ZrS, (100) film, about 9 Å thick, with Te for the outermost S; HSE; theoretical band gap 0.00 eV
NiCa2 [Pnma, orthorhombic]; HSE; theoretical band gap 0.00 eV
Ni2Si [P4/nmm, tetragonal], (100) face, 11.9 Å thick; r²SCAN; theoretical band gap 0.00 eV; vs experimental value: bulk Ni2Si (Pnma): band gap 0 eV (metallic, no gap)
Pb3S2I2, thin film exposing the (110) face, about 12 Å thick, orientation given in the ordered crystal's axes, with germanium in place of the outermost lead; HSE; theoretical band gap 2.45 eV
In [I4/mmm]; HSE; theoretical band gap 0.00 eV; vs experimental value: band gap 0 eV (a metal, no gap)
IrSbP [P2_1/c, monoclinic], (010) face, 9.3 Å thick; HSE; theoretical band gap 0.00 eV
VTiGe [I4/mmm, tetragonal], (001) face, 6.9 Å thick; LDA; theoretical band gap 0.00 eV
Al5Ni2Ti, thin film exposing the (100) face, thickness ≈ 8 Å, indices referred to the ordered cell; OFR2; theoretical band gap 0.00 eV
GaSrBa2O [P4/mmm, tetragonal]; HISS; theoretical band gap 0.00 eV
CuIr [C2/m, monoclinic], (100) face, 17.1 Å thick; r²SCAN; theoretical band gap 0.00 eV
InNb5 [P4/mmm, tetragonal], (110) face, 4.8 Å thick; HSEsol+SOC; theoretical band gap 0.00 eV
YInO3 [Pnma], (100) surface, 5.8 Å film; GGA-PBEsol; theoretical band gap 1.88 eV; vs experimental value: bulk YInO3 (P63cm): band gap 3.8 eV (powder, diffuse reflectance edge)
Ag4Pt7 [C2/m, monoclinic], (001) face, 13.4 Å thick; HSE; theoretical band gap 0.00 eV
SrRuPF [P4/nmm]; HISS; theoretical band gap 0.00 eV
Pd6Ag2B [Fm-3m], (111) surface, 4.6 Å film; r²SCAN; theoretical band gap 0.00 eV
ZnCdS2 [P3m1, trigonal]; evGW0@PBEsol; theoretical band gap 2.54 eV
Sc8Ta [I4/mmm], (001) surface, 6.7 Å film; HSE; theoretical band gap 0.00 eV
PbSnCdBeAs4 [C2, monoclinic]; EV93 (remark: doubtful: so small a gap may close between the k-points); theoretical band gap 0.06 eV
Mn2AlO6, (10-10) film, about 8 Å thick (on the ordered crystal's own axes), with Zn for the outermost Mn; HSE; theoretical band gap 0.00 eV
InAlGa2P3As [Pm]; r²SCAN; theoretical band gap 1.39 eV
InSn2 [I4/mmm], (001) surface, 14.7 Å film; LDA+SOC; theoretical band gap 0.00 eV
CuNaRbAs [P2_1/m, monoclinic]; TASK; theoretical band gap 1.46 eV
Be6NiZn [R-3m], (11-20) surface, 3.7 Å film; GGA-PBEsol; theoretical band gap 0.00 eV
Fr2Se, thin film exposing the (110) face, slab thickness of about 15 Å; HSE; theoretical band gap 1.90 eV
Mg6Ba6AsP5H6 [P31m, trigonal]; DD-RSH-CAM; theoretical band gap 2.74 eV
IrRuSc2 [Fm-3m, cubic], (110) face, 6.7 Å thick; HSE; theoretical band gap 0.00 eV
PdAu6In2 [C2/m], (010) surface, 8.2 Å film; GGA-PBEsol; theoretical band gap 0.00 eV
HfTiNbSi6 [Imm2]; MS-B86bl; theoretical band gap 0.00 eV
PbSbO2I, thin film exposing the (110) face, about 11 Å thick, orientation given in the ordered crystal's axes, with chlorine in place of the outermost iodine; r²SCAN; theoretical band gap 2.81 eV
ZnAgPtSc [F-43m, cubic], (110) face, 6.8 Å thick; GGA-PBEsol; theoretical band gap 0.00 eV
WHfSi2C4 [P3m1, trigonal], (11-20) face, 8.0 Å thick; HSE12s+SOC; theoretical band gap 0.33 eV
RhSrF6 [R-3m, rhombohedral], (11-20) face, 3.6 Å thick; HISS; theoretical band gap 3.78 eV